Calculated properties

| Compound | Space group | System | Theory | Remark | V/N [A^3/atom] | observed |
|---|---|---|---|---|---|---|
| trigonal KGeAs | P3m1 | - | PBEsol+D3 | - | 26.1 | - |
| monoclinic BaSrTiSeS3 | P21 | - | PBEsol | doubtful: two programs disagree under PBEsol | 26.8 | - |
| Sc3In2Al | P4/mmm | - | HSEsol | - | 20.7 | - |
| orthorhombic LiSi2As3 | Imm2 | - | PBEsol | - | 21.3 | - |
| rhombohedral Ca2AuB | R3m | - | rSCAN | - | 25.6 | - |
| orthorhombic Ag10PtAu | Fmmm | - | BEEF-vdW | - | 18.3 | - |
| cubic Nb6SnBi | Pm-3 | - | vdW-DF3-opt1 | - | 18.6 | - |
| trigonal ordered In0.75Al0.25P0.25Sb0.75 | P3m1 | - | PET-MAD-S 1.6 (machine-learned potential) | - | 31.1 | - |
| tetragonal Y2AsN | P4/mmm | - | PBEsol | - | 19.4 | - |
| ZrVAs | Fmmm | - | SCAN+rVV10 | - | 16.4 | - |
| orthorhombic PtZn2Cu | Cmmm | - | PBEsol | - | 13.3 | - |
| tetragonal ordered PbS0.5Se0.25Te0.25 | P4mm | +4.5% strain applied along the [100] axis | rev-vdW-DF2 | - | 31.0 | - |
| tetragonal BaSiN2 | I-42d | - | r²SCAN+rVV10 | - | 14.3 | BaSiN2 (Cmce): volume 15.09 Å³/atom (150 K, diffraction) |
| orthorhombic Hf6Mo2WPd3 | Cmmm | - | r²SCAN+SOC | - | 18.1 | - |
| orthorhombic In2Ga2N3As | Pmm2 | biaxially strained by +1.2% in the (010) plane | LDA | - | 15.8 | - |
| tetragonal Sc2CoPd | P4/mmm | - | optB88-vdW | - | 16.5 | - |
| tetragonal ZrMg2Ga | I4/mmm | - | PET-OMAD-S (machine-learned potential) | - | 20.1 | - |
| monoclinic Li2RbPSeS3 | Cm | - | r²SCAN | - | 23.4 | - |
| KInSi2O6 | C2/c | - | PBEsol | - | 12.4 | - |
| trigonal RbAg3Te2 | P-3m1 | - | rMS-RPBEl | - | 41.0 | RbAg3Te2 (C2/m): volume 28.47 Å³/atom (diffraction) |
| tetragonal HfZrCu | I4mm | - | PBEsol | - | 18.4 | - |
| trigonal TaTiSiC3 | P3m1 | - | PET-OMat-S (machine-learned potential) | - | 12.7 | - |
| tetragonal strontium trisulfide | P-421m | - | r²SCAN | - | 22.6 | - |
| tetragonal Y2ScInO | P4/mmm | - | optB88-vdW | - | 20.3 | - |